Relaxed structures from a DFT study of Se on O's site in MoO3 (Pnma)

They can include metastable forms and reference structures, such as a clean host or a free molecule. Learned potentials proposed many of the starting structures, and made any amorphous part.

A periodic cell (Mo32O95Se, charge +4), relaxed in r2SCAN+rVV10 with forces of up to 0.21 eV/Å left:
128
Lattice="0 7.3568 -7.8071 0 -7.3568 -7.8071 -13.7642 0 0" pbc="T T T"
O -9.837 -0.512 -14.132
Mo -5.4 0.979 -13.964
O -1.245 -0.94 -13.775
O -3.748 0.896 -13.79
O -12.514 0.873 -13.666
O -7.672 0.962 -13.695
O -6.063 -0.915 -13.602
Mo -8.106 -0.9 -13.408
Mo -1.435 -0.946 -12.029
Mo -1.438 2.744 -12.034
O -3.088 -0.915 -11.854
O -3.091 2.733 -11.871
O -5.668 -2.733 -11.816
O -0.871 0.899 -11.751
O -5.659 0.962 -11.791
O -0.908 -2.781 -11.712
O -12.866 -0.937 -11.705
O -8.342 -0.848 -11.738
O -12.836 2.726 -11.717
O -10.663 -2.728 -11.591
O -10.687 0.861 -11.618
O -8.133 2.759 -11.615
Mo -12.319 -2.773 -11.387
Mo -12.333 0.893 -11.349
Mo -5.398 -2.705 -10.087
Mo -5.43 0.939 -10.062
Mo -5.375 4.566 -10.069
O -3.747 -2.674 -9.958
O -3.779 0.92 -9.906
O -3.724 4.555 -9.94
O -1.268 -4.615 -9.781
O -5.9 -4.548 -9.766
O -7.82 -2.71 -9.815
O -6.012 -0.891 -9.8
O -1.21 -0.932 -9.84
O -7.822 0.917 -9.752
O -1.231 2.711 -9.848
O -7.943 4.634 -9.778
O -12.517 -2.782 -9.657
O -5.992 2.785 -9.737
O -12.566 4.562 -9.666
O -9.992 -0.903 -9.566
O -12.493 0.896 -9.633
O -10.02 2.692 -9.598
O -9.917 -4.739 -9.524
Mo -8.246 -4.55 -9.463
Mo -8.34 -0.91 -9.381
Mo -8.369 2.719 -9.438
Mo -1.592 -4.522 -8.082
Mo -1.46 -0.92 -8.12
Mo -1.479 2.697 -8.127
Mo -1.57 6.314 -8.094
O -3.248 -4.498 -7.98
O -3.115 -0.921 -7.976
O -3.135 2.71 -7.974
O -3.226 6.34 -7.972
O -5.605 -6.453 -7.878
O -5.633 -2.684 -7.899
O -5.686 0.912 -7.889
O -5.638 4.646 -7.881
O -0.984 -6.458 -7.813
O -12.719 -4.654 -7.801
O -7.956 -4.515 -7.757
O -0.919 -2.778 -7.796
O -12.823 -0.932 -7.791
O -0.91 0.891 -7.799
O -12.853 2.721 -7.796
O -0.96 4.545 -7.799
O -12.867 6.393 -7.809
O -7.758 6.409 -7.804
Se -10.136 -6.74 -7.675
O -8.11 -0.926 -7.671
O -8.125 2.781 -7.717
O -10.664 4.574 -7.666
O -10.615 -2.753 -7.647
O -10.636 0.914 -7.599
Mo -12.812 -6.469 -7.538
Mo -12.273 -2.729 -7.498
Mo -12.293 0.901 -7.456
Mo -12.324 4.524 -7.494
Mo -5.4 -2.696 -6.173
Mo -5.418 0.919 -6.169
Mo -5.396 4.562 -6.152
O -1.234 -4.635 -5.978
O -3.749 -2.692 -6.001
O -3.765 0.911 -6.038
O -3.747 4.577 -6
O -5.926 -4.553 -5.872
O -1.224 -0.931 -5.938
O -1.239 2.719 -5.933
O -5.98 2.776 -5.875
O -7.906 4.647 -5.871
O -9.902 -4.725 -5.827
O -12.523 -2.792 -5.783
O -7.807 -2.729 -5.799
O -5.985 -0.893 -5.81
O -7.84 0.915 -5.828
O -12.552 4.569 -5.777
O -10.022 -0.933 -5.727
O -12.548 0.899 -5.737
O -10.02 2.733 -5.678
Mo -8.254 -4.571 -5.532
Mo -8.38 -0.911 -5.515
Mo -8.367 2.728 -5.549
Mo -1.445 -0.93 -4.218
Mo -1.447 2.731 -4.212
O -5.644 -2.767 -3.975
O -3.1 -0.914 -4.043
O -5.612 0.965 -3.994
O -3.103 2.736 -4.032
O -0.913 -2.787 -3.917
O -12.86 -0.942 -3.876
O -0.904 0.899 -3.869
O -12.837 2.731 -3.863
O -10.666 0.864 -3.758
O -8.097 2.79 -3.835
O -10.658 -2.744 -3.72
O -8.261 -0.874 -3.75
Mo -12.321 -2.786 -3.578
Mo -12.319 0.892 -3.581
Mo -5.394 0.977 -2.275
O -3.745 0.9 -2.08
O -1.274 -0.958 -1.99
O -6.013 -0.92 -2.021
O -7.669 0.965 -1.956
O -12.495 0.879 -1.817
Mo -8.079 -0.911 -1.673
O -9.894 -0.421 -1.302

A periodic cell (Mo32O95Se, charge +3, atomic moments summing to 0.9 μB), relaxed in r2SCAN+rVV10:
128
Lattice="0 7.3568 -7.8071 0 -7.3568 -7.8071 -13.7642 0 0" pbc="T T T"
Mo -5.382 0.862 -13.962
O -1.246 -0.893 -13.765
O -3.734 0.941 -13.772
O -5.912 -0.964 -13.677
O -12.463 0.944 -13.667
O -7.645 0.882 -13.69
O -9.884 -0.766 -13.637
Mo -8.24 -0.942 -13.341
Mo -1.45 -0.909 -12.031
Mo -1.445 2.775 -12.029
O -3.107 -0.906 -11.862
O -3.102 2.757 -11.852
O -5.629 -2.747 -11.782
O -5.66 0.884 -11.792
O -0.885 0.934 -11.752
O -0.924 -2.739 -11.723
O -12.839 -0.888 -11.724
O -8.319 2.689 -11.727
O -12.867 2.763 -11.731
O -8.125 -0.915 -11.616
O -10.677 0.974 -11.594
O -10.655 -2.778 -11.521
Mo -12.323 -2.737 -11.4
Mo -12.332 0.94 -11.363
Mo -5.37 -2.727 -10.065
Mo -5.425 0.907 -10.064
Mo -5.383 4.549 -10.08
O -3.721 -2.727 -9.922
O -3.775 0.921 -9.915
O -3.732 4.528 -9.938
O -5.998 -4.597 -9.824
O -1.289 -4.549 -9.819
O -7.914 -2.785 -9.778
O -1.247 -0.869 -9.848
O -5.998 2.736 -9.796
O -1.227 2.754 -9.848
O -7.814 4.557 -9.815
O -12.58 -2.707 -9.684
O -5.98 -0.941 -9.738
O -7.819 0.925 -9.748
O -12.531 4.586 -9.686
O -10.012 -0.862 -9.589
O -12.518 0.944 -9.648
O -9.99 2.756 -9.557
Mo -8.073 -4.602 -9.48
Mo -8.362 -0.883 -9.434
Mo -8.339 2.755 -9.385
O -9.864 -5.104 -9.124
Mo -1.535 -4.492 -8.107
Mo -1.495 -0.857 -8.128
Mo -1.478 2.745 -8.128
Mo -1.52 6.372 -8.107
O -3.155 -0.849 -7.968
O -3.136 2.721 -7.976
O -5.585 -6.419 -7.878
O -3.194 -4.554 -7.941
O -5.638 -2.8 -7.88
O -5.678 0.929 -7.888
O -5.628 4.528 -7.897
O -3.18 6.403 -7.947
O -0.95 -6.417 -7.829
O -7.752 -4.564 -7.802
O -12.997 -4.486 -7.828
O -1.014 -2.689 -7.795
O -12.871 -0.882 -7.802
O -0.911 0.942 -7.792
O -12.852 2.777 -7.79
O -0.982 4.579 -7.793
O -12.944 6.4 -7.824
O -7.939 6.361 -7.754
Se -10.141 -6.138 -7.67
O -10.694 -2.785 -7.681
O -8.115 -0.939 -7.713
O -8.098 2.77 -7.674
O -10.67 4.671 -7.658
O -10.663 0.933 -7.613
Mo -12.734 -6.386 -7.539
Mo -12.356 -2.703 -7.496
Mo -12.324 0.951 -7.459
Mo -12.33 4.617 -7.487
O -9.809 -5.013 -6.297
Mo -5.392 -2.722 -6.152
Mo -5.417 0.925 -6.166
Mo -5.386 4.539 -6.172
O -1.252 -4.585 -5.957
O -3.744 -2.737 -6.005
O -3.766 0.931 -6.024
O -3.736 4.532 -6.01
O -7.877 -2.802 -5.862
O -5.972 -0.934 -5.871
O -1.24 -0.872 -5.933
O -1.234 2.75 -5.934
O -6.05 -4.602 -5.798
O -12.56 -2.716 -5.769
O -7.836 0.926 -5.831
O -5.978 2.738 -5.807
O -12.542 4.608 -5.756
O -7.799 4.574 -5.801
O -10.012 -0.904 -5.687
O -12.558 0.94 -5.735
O -10.015 2.784 -5.735
Mo -8.1 -4.616 -5.594
Mo -8.361 -0.892 -5.548
Mo -8.375 2.754 -5.518
Mo -1.453 -0.897 -4.212
Mo -1.453 2.765 -4.214
O -5.648 -2.781 -4.002
O -3.112 -0.903 -4.045
O -5.615 0.876 -3.989
O -3.112 2.752 -4.049
O -0.916 -2.742 -3.915
O -12.835 -0.892 -3.852
O -0.91 0.934 -3.86
O -12.862 2.767 -3.857
O -10.658 -2.797 -3.789
O -8.097 -0.94 -3.83
O -10.663 0.971 -3.775
O -8.248 2.718 -3.756
Mo -12.319 -2.757 -3.599
Mo -12.316 0.939 -3.576
Mo -5.376 0.865 -2.272
O -3.727 0.937 -2.095
O -5.888 -0.966 -1.953
O -1.274 -0.93 -2.013
O -7.646 0.88 -1.948
O -12.447 0.952 -1.807
Mo -8.235 -0.959 -1.653
O -9.902 -0.745 -1.706
